Calculations on Fe2Co3Si (P-3m1) with SevenNet-l3i5 (machine-learned potential) (remark: without LO-TO splitting) yield a highest-frequency Γ mode without LO–TO splitting of 303 1/cm.

With DFT (PBEsol), we obtain for Ba3In2O6 (I4/mmm, No. 139) ([110]–[001] shear strain: +1.5%) (remark: without LO-TO splitting) a highest-frequency Γ mode without LO–TO splitting of 561 1/cm.

Calculations on rock-salt TiC (uniaxial ε_[001] = +1.5%, ε⊥ = 0) with MEAM (force field) (remark: without LO-TO splitting) yield a highest-frequency Γ mode without LO–TO splitting of 708 1/cm.

With r2SCAN meta-GGA, we obtain for Sc2SiTe (R-3m) (+2% biaxial strain in the (10-10) plane) (remark: without LO-TO splitting) a highest-frequency Γ mode without LO–TO splitting of 312 1/cm.

With MACE-MPA-0 (machine-learned potential), we obtain for CdPbS2 (R3m, No. 160) (remark: without LO-TO splitting) a highest-frequency Γ mode without LO–TO splitting of 270 1/cm.

With HSE06 hybrid DFT, we obtain for LaLuCu2O2S2 (P4mm, No. 99) (remark: without LO-TO splitting) a highest-frequency Γ mode without LO–TO splitting of 515 1/cm.

With DFT (PBEsol), we obtain for ordered Hf0.5Zr0.5O2 (P2/c, No. 13) (remark: without LO-TO splitting) a highest-frequency Γ mode without LO–TO splitting of 786 1/cm.

With r2SCAN meta-GGA, we obtain for 3C-BaCrO3 (remark: not the ground state; without LO-TO splitting) a highest-frequency Γ mode without LO–TO splitting of 463 1/cm.

Calculations on ZrO2 (R-3m, No. 166) with r2SCAN+D3(BJ) (remark: without LO-TO splitting) yield a highest-frequency Γ mode without LO–TO splitting of 597 1/cm. In the lab, ZrO2 (monoclinic, P21/c) shows a highest zone-centre phonon of 753 cm⁻¹ (powder, Raman spectroscopy).

With DFT (PBEsol), we obtain for NaBO2 (Cmc21) (-1.5% uniaxial strain along [010]) (remark: without LO-TO splitting) a highest-frequency Γ mode without LO–TO splitting of 1443 1/cm.

With HSE06 hybrid DFT, we obtain for TiNbAl (P6_3/mmc, No. 194) (remark: without LO-TO splitting) a highest-frequency Γ mode without LO–TO splitting of 367 1/cm.

Calculations on CeAg2Cd (Fm-3m, No. 225) with DFT (PBEsol) (remark: without LO-TO splitting) yield a highest-frequency Γ mode without LO–TO splitting of 139 1/cm.

Calculations on YPdAgGe2 (I-4m2, No. 119) with DFT (PBEsol) (remark: without LO-TO splitting) yield a highest-frequency Γ mode without LO–TO splitting of 282 1/cm.

Calculations on Li2TiSe3 (Imm2, No. 44) with DFT (PBEsol) (remark: without LO-TO splitting) yield a highest-frequency Γ mode without LO–TO splitting of 372 1/cm.

With PET-OMat-S (machine-learned potential), we obtain for Mg5ScPd3Zn3 (Imm2, No. 44) (remark: without LO-TO splitting) a highest-frequency Γ mode without LO–TO splitting of 267 1/cm.

Calculations on BiGaO3 (Cm) (at 6 GPa) with r2SCAN+D3(BJ)-ATM (remark: without LO-TO splitting) yield a highest-frequency Γ mode without LO–TO splitting of 682 1/cm.

With PET-OMAD-S (machine-learned potential), we obtain for Mg3Ir2RhSn3 (P-62m) (remark: without LO-TO splitting) a highest-frequency Γ mode without LO–TO splitting of 279 1/cm.

With MACE-MPA-0+D3(BJ) (machine-learned potential), we obtain for CsPbBr3 (R-3c, No. 167) (remark: without LO-TO splitting) a highest-frequency Γ mode without LO–TO splitting of 154 1/cm.

Calculations on Ga5P4Sb (I-4m2) with PET-OMAD-S (machine-learned potential) (remark: without LO-TO splitting) yield a highest-frequency Γ mode without LO–TO splitting of 357 1/cm.

With PET-OMAD-S (machine-learned potential), we obtain for BaAs3 (C2/m, No. 12) (remark: without LO-TO splitting) a highest-frequency Γ mode without LO–TO splitting of 240 1/cm.

Calculations on ScWN3 (Pm, No. 6) with PET-MAD-S 1.6 (machine-learned potential) (remark: without LO-TO splitting) yield a highest-frequency Γ mode without LO–TO splitting of 904 1/cm.

With DFT (PBEsol), we obtain for ordered Ga0.375Al0.625As (P3m1, No. 156) (remark: without LO-TO splitting) a highest-frequency Γ mode without LO–TO splitting of 379 1/cm.

Calculations on LuZrPSe (R3m, No. 160) with PET-MAD-S 1.6 (machine-learned potential) (remark: without LO-TO splitting) yield a highest-frequency Γ mode without LO–TO splitting of 354 1/cm.

Calculations on WRu3C4 (R3m, No. 160) with DFT (PBEsol) (remark: without LO-TO splitting) yield a highest-frequency Γ mode without LO–TO splitting of 739 1/cm.

Calculations on Cd3Cu (Pmm2) with DFT (PBEsol) (remark: without LO-TO splitting) yield a highest-frequency Γ mode without LO–TO splitting of 174 1/cm.

Calculations on Ga4Al3N3Sb4 (R3m, No. 160) with DFT (PBEsol) (remark: without LO-TO splitting) yield a highest-frequency Γ mode without LO–TO splitting of 694 1/cm.

With PET-MAD-S 1.6+D3(BJ) (machine-learned potential), we obtain for Au2BrI (P-421m) (at 2 GPa) (remark: without LO-TO splitting) a highest-frequency Γ mode without LO–TO splitting of 238 1/cm.

With PET-OMAD-S (machine-learned potential), we obtain for SiC (P3m1, No. 156) (biaxial ε∥ = +3%, (11-20) plane) (remark: without LO-TO splitting) a highest-frequency Γ mode without LO–TO splitting of 849 1/cm. Measurements on unstrained SiC (3-layer polytype, F-43m) find a highest zone-centre phonon of 795 cm⁻¹ (Raman).

With r2SCAN meta-GGA, we obtain for Cu2GaPSe4 (I-42m, No. 121) (constrained to the Cu2GaAsSe4 lattice) (remark: without LO-TO splitting) a highest-frequency Γ mode without LO–TO splitting of 239 1/cm.

Calculations on rhombohedral graphite (C) (R-3m) with r2SCAN+rVV10 (remark: without LO-TO splitting) yield a highest-frequency Γ mode without LO–TO splitting of 1594 1/cm. When C (diamond, Fd-3m) is measured, the highest zone-centre phonon is 1332 cm⁻¹ (single crystal, Raman).

Calculations on NaAsCO (R-3, No. 148) with r2SCAN meta-GGA (remark: without LO-TO splitting) yield a highest-frequency Γ mode without LO–TO splitting of 895 1/cm.

Calculations on GeO2 (P21/c) with r2SCAN meta-GGA (remark: without LO-TO splitting) yield a highest-frequency Γ mode without LO–TO splitting of 958 1/cm. When GeO2 (rutile-type, P42/mnm) is measured, the highest zone-centre phonon is 873 cm⁻¹ (300 K, micro-Raman spectroscopy).